First-principles data

compound	space group	case	theory	remark	result	experiment
B3NPAs	P3m1	-	PBEsol	-	G_VRH 91.89 GPa; Young's modulus (Voigt–Reuss–Hill average) 235.7 GPa; C11 276.8 GPa; C12 169.1 GPa; C13 65.71 GPa; C33 479.1 GPa	-
Sr2RuSnO6	C2/m, #12	-	LDA	-	volume per atom 12 Å^3/atom	-
Cs2SeBr6 (cesium hexabromoselenate(IV))	Fm-3m, #225	-	PBE+D3(BJ)	-	volume per atom 35 Å^3/atom	-
Li2HfWO6	R3, #146	-	SevenNet-0 (machine-learned potential)	-	C44 87.12 GPa; νH 0.244; speed of sound (longitudinal, polycrystalline) 5.558 km s⁻¹; transverse sound velocity vt of the polycrystalline aggregate 3.236 km s⁻¹; Debye temperature (elastic) 479.6 K	-
WTi2VO8	C222, #21	+2.4% uniaxial strain along [010]	SevenNet-0 (machine-learned potential)	doubtful: it relaxed to a cell whose proportions differ from the given one's by over 8%	volume per atom 12 Å^3/atom	-
NbWSe4	P-6m2, #187	on the lattice of NbWS4	PBE+D3(BJ)	-	N(E) within ~0.2 eV of EF 0.453 states/eV per atom	-
Cd4Te3Se	P-43m	+1.5% biaxial strain in the (111) plane	PBE+D3(BJ)	-	volume per atom 34 Å^3/atom	-
Na2TaNbO6	R-3	-	PBEsol	-	calculated band gap Eg 2.3 eV	-
Ca3MnReO7	I4mm, #107	-	PBEsol	-	a 3.804 Å; cell length c 19.63 Å; crystallographic density Dx 5.534 g/cc; mean nearest-neighbour (NN) spacing 2.011 Å	-
Hf3Zr4N7	C2/m	+2% biaxial strain in the (100) plane	PBE	-	largest N–ligand distance in the first coordination shell 2.357 Å; strain along the (100) plane normal -1.536 %	-
Na2GeO3	Cmc21	-3% biaxial strain in the (001) plane	PET-OMat-S (machine-learned potential)	-	volume per atom 14 Å^3/atom	unstrained Na2GeO3 (Cmc21): volume = 13.83 Å³/atom (diffraction)
GeSSe	P3m1, #156	-	LDA	-	G_VRH 21.40 GPa; Young's modulus (Voigt–Reuss–Hill average) 55.70 GPa; C11 128.6 GPa; C12 56.66 GPa; C13 27.32 GPa; C33 37.34 GPa	-
CdSiMoO6	P312	-	vdW-DF-C09	doubtful	harmonic average of the effective mass of holes over crystal directions 1.146 m_0	-
TaNb	Pm-3m, #221	-	MACE-MPA-0 (machine-learned potential)	-	volume per atom 18 Å^3/atom	-
GeSb2Se2Te2	Imm2, #44	at 1 GPa	PBEsol	-	volume per atom 28 Å^3/atom	-
Al2Se3	R3	-	GLLB-SC	doubtful	harmonic average of the effective mass of holes over crystal directions 1.367 m_0	-
wurtzite ZnSe	P63mc	-1% biaxial strain in the (0001) plane	PBE+rVV10L	doubtful: it includes the strain energy of another functional's geometry	energy difference ΔE with respect to the unstrained lattice 6.928 meV/atom	-
RbKO	P4/nmm, #129	-	PBE0@PBE	-	calculated direct band gap 3.719 eV	-
Cd2ZnTe3	Imm2, #44	-3% biaxial strain in the (010) plane	PET-MAD-S 1.6 (machine-learned potential)	-	energy difference ΔE with respect to the unstrained lattice 13.05 meV/atom; mean in-plane stress (negative in compression) -2.097 GPa	-
Ni2Co5Pt3	P3m1, #156	-	r2SCAN	-	N(E) within ~0.2 eV of EF 0.735 states/eV per atom; degree of spin polarisation around EF -53.05 %; maximum local spin moment 2.071 μB	-
LiPrTl2	R-3m, #166	-	WC	-	total magnetic moment per atom 0.0 μB per atom	-
Ni2Zn2BiAs	P4mm, #99	-	SevenNet-l3i5 (machine-learned potential)	doubtful: it relaxed to a cell whose proportions differ from the given one's by over 8%	C44 23.63 GPa	-
CuSe	P4/nmm	-	PBE+D3(BJ)+SOC	-	N(E) within ~0.2 eV of EF 0.681 states/eV per atom; mean Fermi velocity ⟨vF⟩ 4.628 10⁵ m/s	-
BaSr2Co3O6	C2, #5	-	HSE06	-	total magnetic moment per atom 0.8 μB per atom	-
PtPdSi2	Pmn21, #31	-3% uniaxial strain along [100]	PBE	-	calculated band gap Eg 0.0 eV	-
SiSn	Cm, #8	+3% biaxial strain in the (001) plane	PBEsol	-	calculated band gap Eg 0.0 eV	-
ZrGeO4 (zirconium orthogermanate)	P21, #4	-	SevenNet-l3i5 (machine-learned potential)	doubtful	volume per atom 11 Å^3/atom	ZrGeO4 (I41/a): volume = 10.41 Å³/atom (diffraction)
Pb2HgSn2Te5	P4mm, #99	+1% biaxial strain in the (001) plane	PBEsol	doubtful: the k-mesh, or the interpolation on it, may be too coarse	N(E) within ~0.2 eV of EF 0.321 states/eV per atom; energy difference ΔE with respect to the unstrained lattice 2.142 meV/atom; mean in-plane stress (negative in compression) 1.103 GPa	-
Si2GeSn	P3m1, #156	+3% biaxial strain in the (0001) plane	GFN1-xTB (tight binding)	-	energy difference ΔE with respect to the unstrained lattice 16.56 meV/atom; mean in-plane stress (negative in compression) 3.376 GPa	-
cubic Laves phase LaNi2	-	+1.5% biaxial strain in the (111) plane	PBEsol	-	volume per atom 16 Å^3/atom	unstrained LaNi2 (Fd-3m): volume = 15.86 Å³/atom (diffraction)
rock-salt NaCl	-	-	HSE06@PBE	-	calculated direct band gap 6.280 eV	band gap = 8.8 eV (single crystal, approximate, from Wannier-Mott exciton series limit)
RuAl2	I4/mmm, #139	-	r2SCAN	-	volume per atom 14 Å^3/atom	-